Simulation summary

Within hybrid DFT (HSE06), Al4ZrHfO10 (Amm2) is found to have a calculated band gap of 6.57 eV. NbTe2 (P-6m2) (-2% uniaxial strain along [1-100]) was studied in HISS, where its calculated band gap equals 0.00 eV. When unstrained NbTe2 (phase not stated) is measured, the band gap is 0 eV (metallic, no gap). Within SOGGA11-X, rhombohedral As6 Ga6 In1 Sb1 (R3m) (at 8 GPa) is found to have a calculated band gap of 2.54 eV. Within hybrid DFT (HSE06), rhombohedral Bi1 Li2 Se6 Ta1 (R-3) is found to have a calculated band gap of 0.00 eV. Within DFT (PBEsol), D022 VPd3 (I4/mmm) is found to have a calculated band gap of 0.00 eV. CaIrO3-type Ga₂O₃ was studied in evGW0@r²SCAN, where its calculated band gap equals 3.51 eV. Measurements on Ga2O3 (C2/m) find a band gap of 4.85 eV (300 K). L12 Ni3Sn (Pm-3m) (+1% biaxial strain in the (001) plane) was studied in HSEsol, where its calculated band gap equals 0.00 eV. Experiment gives unstrained Ni3Sn (P63/mmc) a band gap of 0 eV (a metal, no gap). monoclinic CaGe₂O₅ was studied in M06, where its calculated band gap equals 5.31 eV. Within HSEsol, Sr3Bi2 (P-3m1) is found to have a calculated band gap of 0.63 eV. Within r²SCAN+rVV10, C2H6Zn (P21/c) (at 2 GPa) is found to have a calculated band gap of 4.53 eV. orthorhombic Cl (Cmce) (at 1.5 GPa) was studied in RS-DDH, where its calculated band gap equals 5.20 eV. Within DFT (PBEsol), rhombohedral Ge3 Si1 Sn4 (R3m) (under uniaxial strain of +1.5% in the [0001] direction, other dimensions fixed) is found to have a calculated band gap of 0.00 eV. Within hybrid DFT (HSE06), monoclinic Nb3 Ni2 Si4 Ta1 (Cm) is found to have a calculated band gap of 0.00 eV. Within DFT (LDA), trigonal Ga3 In5 Se4 Te4 (P3m1) (ε_biax = -1.5% in the (0001) plane, all other strains zero) (remark: doubtful: the gap is so narrow that the bands may be crossed or inverted) is found to have a calculated band gap of 0.13 eV. MoPd (Pmma) was studied in MS2, where its calculated band gap equals 0.00 eV. hexagonal B2 Rh3 Yb1 (P6/mmm) was studied in hybrid DFT (HSE06) (remark: 4f levels left out), where its calculated band gap equals 0.00 eV. Within DFT (r2SCAN), monoclinic C1 Cl3 F3 Sn1 (C2/m) is found to have a calculated band gap of 4.30 eV. tetragonal Al1 Bi1 Ga2 N4 (I-4) was studied in r²SCAN-L, where its calculated band gap equals 0.67 eV. cubic N1 Ni8 (Fm-3m) was studied in LAK, where its calculated band gap equals 0.00 eV. Within GW (G0W0 from r²SCAN), trigonal Nb1 O9 Pb3 Ta1 Zn1 (P3m1) (remark: doubtful: the step to a band edge, which was taken from another method's bands, may not hold here) is found to have a calculated band gap of 4.42 eV. hexagonal Nb3 Se8 V1 (P-6m2) was studied in HSE06+D3(BJ), where its calculated band gap equals 0.00 eV. Within MGGAC, Co2FeSi (Fm-3m) (-1.5% uniaxial strain along [111]) is found to have a calculated band gap of 0.00 eV. Within hybrid DFT (HSE06), trigonal Nb2 O6 Sr1 (P-31m) ((0001)-plane biaxial strain: -2.4%) is found to have a calculated band gap of 5.46 eV. In the lab, unstrained Nb2 O6 Sr1 (P21/c) shows a band gap of 4.18 eV (powder, UV-vis diffuse reflectance absorption edge). Within hybrid DFT (HSE06), rhombohedral Cd1 O6 Sc2 Sn1 (R3) (+1% [0001] uniaxial strain) is found to have a calculated band gap of 4.25 eV. Within hybrid DFT (HSE06), tetragonal Fe2 Ni1 W1 (P4/mmm) (remark: doubtful) is found to have a calculated band gap of 0.00 eV. Within HSEsol, triclinic C₁₆H₄Br₄N₄ (P-1) ((100)-plane biaxial strain: +2.4%) is found to have a calculated band gap of 2.31 eV. Within DFT (PBEsol), tetragonal Li2 Ra1 Se4 Ti1 (I-42m) is found to have a calculated band gap of 1.55 eV. cubic Au1 Hf3 N1 (Pm-3m) ((110)-plane biaxial strain: -2%) was studied in rev-vdW-DF2, where its calculated band gap equals 0.00 eV. Within HSE06+D3, triclinic C₉H₁₁ClN₂O (P-1) (at 1 GPa) is found to have a calculated band gap of 3.67 eV. Within HSE12s+SOC, HfV2N (P4/nmm) is found to have a calculated band gap of 0.00 eV. trigonal Re2 S1 Te7 V2 (P3m1) was studied in hybrid DFT (HSE06), where its calculated band gap equals 0.00 eV. orthorhombic O15 Sr1 V10 (Cmce) (under uniaxial strain of +3% in the [010] direction, other dimensions fixed) was studied in DFT (r2SCAN), where its calculated band gap equals 0.00 eV.